{"compound": "trigonal Ni2In3", "space_group": "P-3m1", "method": "DFT (LDA)", "volume per atom [Å^3/atom]": 16.9, "measured": "volume = 17.65 Å³/atom (diffraction)"}